Simulation summary

- NiCo₃Si₈ (space group Pm-3m, #221): DFT-PBE cell volume per atom 13 Å^3/atom
- NiCuCl₄ (space group Cmmm, #65): revPBE DOS within ~0.2 eV of EF 0.490 states/eV per atom, spin polarisation near the Fermi level 85.75 %, maximum local spin moment 1.188 μ_B
- AgNO₃ (space group R-3c, #167), in the NaNO₃ lattice: MACE-MPA-0 (machine-learned potential) elastic stiffness c44 10.39 GPa
- TiZrSn₂O₆ (space group Fm-3m, #225): MACE-MPA-0 (machine-learned potential) cell volume per atom 13 Å^3/atom
- MnPbSe₂ (space group I4₁/amd, #141): SevenNet-0 (machine-learned potential) G_VRH 25.98 GPa, VRH-averaged elastic modulus E 69.02 GPa, Poisson's ratio from the Hill-averaged bulk and shear moduli 0.329, polycrystalline longitudinal elastic wave velocity vl 3.800 km/s, transverse acoustic velocity vT in polycrystalline form 1.920 km/s, Debye characteristic temperature from elastic data 219.9 K
- Si₆C₄SnGe (space group P1, #1), -0.5% (001) biaxial strain: DFT-r2SCAN lattice constant a 3.178 Å, length of lattice vector b 5.631 Å, unit-cell parameter c 9.259 Å, density 4.149 g cm⁻³, nearest-neighbor distance averaged over all atoms 2.000 Å, minimum first-shell distance around Sn 2.472 Å
- Nb₂CS (space group P6₃/mmc, #194), in the Zr₂CS lattice: DFT (LDA) (remark: doubtful) DOS within ~0.2 eV of EF 0.547 states/eV per atom
- Zn₃Sn₃As₄ (space group P-42m, #111), 0.5 GPa: DFT-PBE (remark: doubtful) DOS within ~0.2 eV of EF 0.248 states/eV per atom
- ZrTi3O8 (space group Cm), +3% biaxial strain in the (010) plane: SevenNet-0+D3(BJ) (machine-learned potential) E(ε) − E(0) 15.56 meV atom⁻¹, average of the two in-plane principal stresses (tension taken as positive) 6.216 GPa
- TaNbO5 (space group Cm), -0.75% biaxial strain in the (001) plane: DFT-r2SCAN calculated minimum direct band gap 3.482 eV
- In₂YN₃ (space group C2/c, #15), -4.5% (001) biaxial strain: DFT-PBEsol E(ε) − E(0) 66.94 meV atom⁻¹, average of the two in-plane principal stresses (tension taken as positive) -19.21 GPa
- PbSb₂O₆ (space group P-31m, #162), +0.5% (11-20) biaxial strain: DFT-PBE (11-20) out-of-plane strain -0.369 %
- Ni₇PtCo₂Fe₂ (space group Pmm2, #25): DFT-PBE cell volume per atom 11 Å^3/atom
- Zr₂SrBaO₆ (space group P4/mmm, #123): DFT-PBEsol density 5.798 g cm⁻³, nearest-neighbor distance averaged over all atoms 2.244 Å, lattice constant a 4.162 Å, unit-cell parameter c 8.323 Å, min. NN distance for Zr 2.054 Å
- In7AlP3Sb5 (space group P3m1), +0.8% biaxial strain in the (0001) plane: PET-OMAD-S (machine-learned potential) cell volume per atom 31 Å^3/atom
- 2H-Si: PET-OMAD-S (machine-learned potential) cell volume per atom 20 Å^3/atom; vs experiment: Si (Fd-3m): volume = 20.02 Å³/atom (diffraction)
- Sn₂GeTe₃ (space group P-3m1, #164): DFT-r2SCAN calculated bandgap energy 0.0 eV
- CdFeOS (space group R3m), -1.5% uniaxial strain along [0001]: DFT-PBE net spin moment 1.0 Bohr magnetons per atom
- Cu: DFT (LDA) DOS within ~0.2 eV of EF 0.279 states/eV per atom, Fermi velocity averaged over the Fermi surface 11.49 10⁵ m/s, G_VRH 70.96 GPa, VRH-averaged elastic modulus E 190.6 GPa, elastic stiffness c11 247.9 GPa, elastic stiffness c12 179.3 GPa; vs experiment: shear modulus = 46 GPa (298 K, annealed), Young's modulus = 120 GPa (293 K, soft), C11 = 168.3 GPa (fcc), C12 = 123 GPa (fcc, single crystal, 298 K)
- ZnPbSe₂, freestanding sheet, biaxial strain ε∥ = +3%: DFT-PBE (remark: doubtful) E_vac − E_CBM 5.5 eV
- rock-salt HfN (space group Fm-3m): DFT-PBE (remark: doubtful) Fermi velocity averaged over the Fermi surface 10.70 10⁵ m/s
- InP: DFT (LDA) lattice constant a 5.832 Å, density 4.881 g cm⁻³, nearest-neighbor distance averaged over all atoms 2.525 Å; vs experiment: a = 5.868 Å (300 K), density = 4.81 g/cm³ (cubic, 300 K)
- xenotime YPO4 (space group I41/amd): PET-MAD-S 1.6 (machine-learned potential) (remark: without LO-TO splitting) top zone-centre optical mode 1016 1/cm; vs experiment: highest zone-centre phonon = 1058 cm⁻¹ (Raman)
- AlRuLa₂O₆ (space group P4/mmm, #123): DFT-PBEsol DOS within ~0.2 eV of EF 0.354 states/eV per atom
- In5BP6 (space group Cm): GFN1-xTB (tight binding) cell volume per atom 24 Å^3/atom
- SiP₂O₇ (space group P6₃/m, #176), +2% (0001) biaxial strain: DFT (LDA) (remark: doubtful) directionally averaged hole effective mass (harmonic mean) 1.764 m_e
- Cr₂F₅ (space group C2/c, #15), -2.25% [010] uniaxial strain, lateral dimensions fixed: revPBE maximum local spin moment 3.718 μ_B, E(ε) − E(0) 3.220 meV atom⁻¹, axial stress under uniaxial loading (tensile positive) -3.336 GPa; vs experiment: unstrained Cr2F5 (C2/c): ordered moment = 2.66 μB (for Cr, 2 K, neutron powder diffraction)
- FeLi₂C₂O₆ (space group P2₁/c, #14): PBE+U maximum local spin moment 3.750 μ_B
- MoTaAs3 (space group C2/m), -0.5% uniaxial strain along [100]: DFT-PBE DOS within ~0.2 eV of EF 0.420 states/eV per atom, E(ε) − E(0) 0.178 meV atom⁻¹, axial stress under uniaxial loading (tensile positive) -0.698 GPa
- In₂Cu₂S₃Se (space group C2, #5): DFT-PBEsol cell volume per atom 22 Å^3/atom
- CuGe₄Se₃Te₂ (space group R3m, #160): PET-OMAD-S (machine-learned potential) formation enthalpy -0.1 eV per atom
- NiFe₅ (space group Cmmm, #65): PET-OMat-S (machine-learned potential) formation enthalpy 0.0 eV per atom